First-principles data

When MoReTe4 (space group P-6m2) is calculated with r2SCAN+rVV10 (remark: doubtful), the net spin moment is 0.16 Bohr magnetons per atom.
We ran PBEsol on Pb2ZrTiO6 (space group Imm2) and found that its minimum optical phonon frequency ω_min at the Γ point (imaginary modes negative) is -67.74 cm-1, its mean electronic dielectric constant ε∞ is 6.900 and its static refractive index n(0) averaged over directions is 2.627. In experiments on PbZr0.5Ti0.5O3 (alloy, P4mm), the refractive index is 2.54 (film, ellipsometry at 633 nm). In experiments on PbZr0.5Ti0.5O3 (perovskite, P4mm), the electronic permittivity is 5.64 (film, spectroscopic ellipsometry).
We ran r2SCAN on ordered Mg0.5Zn0.5O (space group R-3m) (-2.25% uniaxial deformation along [0001], cell otherwise fixed) and found that its static relative permittivity is 14.2.
We ran r2SCAN on wurtzite AlN (+3% uniaxial deformation along [11-20], cell otherwise fixed) and found that its theoretical band-gap energy is 4.58 eV. Experimentally, unstrained AlN (2H, P63mc) has a band gap of 6.2 eV (300 K).
We ran PBE on HgZnSeTe (space group R3m) (remark: without LO-TO splitting) and found that its ω_max(Γ) is 164 cm-1.
When B27 TiSi ([001] axis strained uniaxially by +1.5%) is calculated with PBE, the maximum distance from Si to its first-shell neighbors is 2.781 Å and the average lateral strain is -0.316 %.
We ran LAK on B19 TiPt and found that its average DOS within approximately ±0.2 eV of the Fermi level is 0.828 states/eV per atom and its average electron speed at the Fermi level is 3.657 10⁵ m/s.
When SnSi5C6 (space group P3m1) (+3% uniaxial strain along [0001]) is calculated with MACE-MPA-0 (machine-learned potential), the total energy per atom referenced to zero strain is 12.90 meV atom⁻¹ and the uniaxial stress (tension positive) is 11.78 GPa.